Crystal; Space group; System; expt.; Method; Remark; Calculated band-gap energy [eV]
Hg2Cd2Se3Te; No. 115; -; -; B1WC; -; 0.38
aluminum monoxycarbide; No. 122; under uniaxial strain of +2% in the [100] direction; -; HSE06; -; 2.83
beryllium zinc telluride (BeZnTe2); No. 115; -; -; WC; -; 1.63
PbSn3TeSe3; No. 38; -; -; Hartree-Fock; doubtful: the cells may differ in a second way, such as a distortion that only some of them made, so their differences needn't come from the stated change; 4.00
KAg2SbSe4; No. 121; (100)-plane biaxial strain: +1%, cell clamped out of plane; -; HISS; -; 1.54
tin carbide (Sn7C); No. 215; under +4.5% shear between [001] and [110]; -; HSEsol; -; 0.00
hafnium indium gallium oxide (Hf4InGaO2); No. 187; -; -; HSE06; -; 0.00
SrLaAuSTe2; Cmcm; -; -; GGA-PBEsol; -; 0.66
Ti2Co; I4/mmm; at 8 GPa; Ti2Co (Fd-3m) at ambient pressure: band gap = 0 eV (a metal, no gap); HISS; -; 0.00
cadmium indium telluride; No. 87; -; CdIn2Te4 (I-4): band gap = 1.15 eV (indirect); r²SCAN; -; 0.87
tantalum zirconium titanium nitride (Ta2ZrTiN4); No. 156; -; -; GGA-PBEsol; -; 0.00
Bi4S4I3Cl; Cm; on the lattice of Bi4Se4I3Cl; -; PBEsol+D3(BJ); -; 1.41
magnesium gold fluoride (MgAu2F8); No. 12; -; -; HSE06; -; 3.68
CsAg2Cl2I; P21/m; -; -; GW (G0W0 from r2SCAN); -; 4.09
Na2CdGeSe3S; No. 8; -; -; DD-RSH-CAM; -; 2.89
Ca2NI; No. 194; under 0.5 GPa pressure; -; HISS+SOC; -; 3.70